Calculated properties

Compound  Symmetry  System  Functional  Result  experiment
Th$_{2}$Au  No. 140  -  PBEsol with the coupling to phonons  Sommerfeld coefficient γ 16.67 mJ/(mol K²)  -
CsLiZnO$_{2}$  No. 66  temperature: 300  Boltzmann equation in PET-MAD, on a structure that the potential relaxed and DFT didn't  share of the lattice thermal conductivity that is tunnelling between modes at 300 K by the Boltzmann equation in a learned potential 8 %; share of the heat-carrying phonons' scattering that is by four-phonon collisions at 300 K by the Boltzmann equation in a learned potential 26 %; free path beyond which half of the heat is carried at 300 K by the Boltzmann equation in a learned potential 9.1 nm  -
CaAg$_{2}$Si$_{2}$  No. 139  -  DFT (r2SCAN)  volume 19.1 Å³/atom  -
LuAl3(BO3)4  R32  temperature: 300  DFT (r2SCAN)  lattice thermal conductivity in its best direction at 300 K by the Boltzmann equation in r2SCAN 10.15 W/(m K); mean lattice thermal conductivity with one isotope of each element at 300 K by the Boltzmann equation in r2SCAN 9.77 W/(m K); share of the heat-carrying phonons' scattering that is by four-phonon collisions at 300 K by the Boltzmann equation in r2SCAN 6 %; free path beyond which half of the heat is carried at 300 K by the Boltzmann equation in r2SCAN 19.4 nm; lattice thermal conductivity along a at 300 K by the Boltzmann equation in r2SCAN 9.50 W/(m K); lattice thermal conductivity along b at 300 K by the Boltzmann equation in r2SCAN 9.50 W/(m K)  -
ordered KMnAs$_{0.5}$P$_{0.5}$  No. 99  -  DFT (r2SCAN)  density-of-states mass of the electrons 2.40 mₑ; electron mass in the lightest direction 1.40 mₑ; electron mass in the heaviest direction 2.03 mₑ; electrons' distance to the next band at their edge 0.05 eV; density-of-states mass of the holes 2.58 mₑ; hole mass in the lightest direction 0.52 mₑ  -
LiCaAs  No. 62  -  DFT (r2SCAN)  density 3.30 g/cm³; energy above competing phases -91 meV/atom; cohesive energy 3.41 eV/atom  -
Cs$_{2}$SiAsP  No. 2  -  r2SCAN+rVV10  density 3.98 g/cm³; energy above competing phases -1 meV/atom; cohesive energy 3.23 eV/atom  -
CeRhSb  No. 186  -  DFT (r2SCAN)  volume 23.1 Å³/atom  CeRhSb (Pnma): volume = 22.53 Å³/atom (293 K, diffraction)
SiAsCl  No. 31  -  r2SCAN, of the electrons alone  birefringence 0.593; refractive index 2.335  -
PbBI$_{5}$  No. 85  -  r2SCAN+rVV10  volume 39.4 Å³/atom  -
Hf6IrAl2  P-62m  -  DFT (r2SCAN)  formation energy -0.49 eV/atom  -
Li2MgIn3  Pmma  wavelength: 200, thickness: 10  DFT (r2SCAN)  least plasma energy over polarisations 6.16 eV; reflectance at 200 nm 73 %; plasmonic quality −ε1/ε2 at 200 nm 2.49; lightness L* 92; redness a* -1; yellowness b* 6  -
Li$_{7}$CaGe$_{2}$  No. 166  -  DFT (r2SCAN)  density 2.17 g/cm³; energy above competing phases 62 meV/atom; cohesive energy 2.40 eV/atom; states at Fermi level 0.24 per eV per atom  -
rock-salt NbC  Fm-3m  -  r2SCAN+rVV10  volume 11.2 Å³/atom  volume = 11.16 Å³/atom (diffraction)
BaInGeH  No. 156  -  hybrid DFT (HSE06)  theoretical least direct gap 0.83 eV; density 5.67 g/cm³; energy above competing phases -32 meV/atom  -
KLuZnS$_{3}$  No. 63  -  HSE06+D3  formation energy -1.72 eV/atom  -
CsGeI3  R3m  -  DFT (r2SCAN)  electronic permittivity by r2SCAN 6.82  -
Cs$_{2}$IrInH$_{6}$  No. 225  -  r2SCAN+rVV10  theoretical band gap 1.77 eV  -
MgTiH$_{4}$  No. 123  -  DFT (r2SCAN)  density 2.64 g/cm³; energy above competing phases 44 meV/atom; cohesive energy 2.98 eV/atom; states at Fermi level 0.01 per eV per atom  -
ReAl  P4/nmm  -  r2SCAN+rVV10  formation energy -0.34 eV/atom  -
HfO2  Pca21  -  r2SCAN with spin-orbit coupling  spin splitting at the conduction edge in r2SCAN 89 meV; share of the valence edge's spins on one axis in r2SCAN 93 %; spin splitting at the valence edge in r2SCAN 1 meV; Rashba coefficient of the valence edge in r2SCAN 0.08 eV Å; valley splitting of the valence edge in r2SCAN 0.000 meV  -
cubic boron nitride  -  -  a calculation of effective masses (r2SCAN on HSE06's structure, without spin-orbit coupling)  hole mass in the lightest direction 0.62 mₑ; hole mass in the heaviest direction 0.62 mₑ; holes' distance to the next band at their edge 0.00 eV; least vertical distance from the electrons' band to the next, near its edge, in r2SCAN 4.88 eV; holes' least distance to the next band, among the states near their edge 0.00 eV  -
tetragonal ScCsI4  I-4  -  r2SCAN+rVV10  volume 45.7 Å³/atom  -
Rb$_{4}$AuCl$_{3}$  No. 123  -  r2SCAN+rVV10  density 4.41 g/cm³; energy above competing phases 19 meV/atom; cohesive energy 3.14 eV/atom  -
TbScTa$_{2}$O$_{8}$  No. 5  -  DFT-PBEsol  formation energy -3.26 eV/atom  -
InNbS$_{2}$  No. 160  -  DFT (r2SCAN)  density 5.35 g/cm³; energy above competing phases 30 meV/atom; cohesive energy 4.70 eV/atom; states at Fermi level 0.42 per eV per atom  -
LaGaO$_{3}$ (lanthanum gallate)  No. 140  -  DFT (r2SCAN)  density 7.26 g/cm³; energy above competing phases 6 meV/atom; cohesive energy 6.02 eV/atom  LaGaO3 (perovskite, Pnma): density = 7.208 g/cm³ (from unit-cell volume)
Li$_{4}$CuCl$_{5}$  No. 139  -  r2SCAN+rVV10  formation energy -1.79 eV/atom  -
ScZr$_{3}$Ni$_{2}$  No. 42  -  DFT-PBEsol  volume 17.7 Å³/atom  -
ZnSiP$_{2}$ (zinc silicon phosphide)  No. 115  carriers: holes, per-atom: 0.1  DFT (r2SCAN)  superconducting temperature with 0.1 holes per atom in r2SCAN 0.0 K; superconducting temperature by anisotropic theory with 0.1 holes per atom in r2SCAN 0.1 K; electron-phonon coupling λ with 0.1 holes per atom in r2SCAN 0.31; logarithmic mean energy of the phonons that couple with 0.1 holes per atom in r2SCAN 17.3 meV  -
TaRe2  P-3m1  -  DFT (r2SCAN)  formation energy -0.11 eV/atom  -
Ca2Nb2O7  Pna21  -  DFT (r2SCAN)  volume 12.9 Å³/atom  Ca2Nb2O7 (P21): volume = 12.75 Å³/atom (diffraction)